DFT results

Formula  Symmetry  System  experiment  Method  Remark  Result
Y<sub>2</sub>ScGa<sub>6</sub>  P6/mmm  -  -  HSE06 hybrid DFT  -  calculated band gap 0.00 eV
BeZn<sub>3</sub>Te<sub>4</sub>  P-4m2  ε<sub>biax</sub> = -1.2% in the (100) plane  -  r2SCAN meta-GGA  without LO-TO splitting  top optical phonon 461 cm⁻¹
ZnLaSn  I4/mmm  on the lattice of MgLaSn  -  HSE06 hybrid DFT  -  calculated band gap 0.00 eV
H5NBr2  Imm2  -  -  rVV10  -  shear modulus (Hill average) 4.95 GPa; Young's modulus (Hill average) 13.40 GPa; Poisson's ratio (Hill average) 0.353
Sc<sub>2</sub>SSe<sub>2</sub>  C2/m  -  -  r2SCAN meta-GGA  -  volume 23.1 Å³ per atom
AlSb  P6<sub>3</sub>/mmc  -  AlSb (F-43m): volume 28.86 Å³/atom (diffraction)  DFT (PBEsol)  -  volume 23.0 Å³ per atom
Sc<sub>3</sub>SeP<sub>2</sub>  Immm  -  -  r2SCAN meta-GGA  -  energy of formation -1.83 eV per atom
Ti<sub>3</sub>S<sub>4</sub>Se<sub>2</sub>  P3m1  keeping the Ge<sub>3</sub>S<sub>4</sub>Se<sub>2</sub> lattice  -  r2SCAN+rVV10  -  density of states within about 0.2 eV of the Fermi level 0.170 states/eV per atom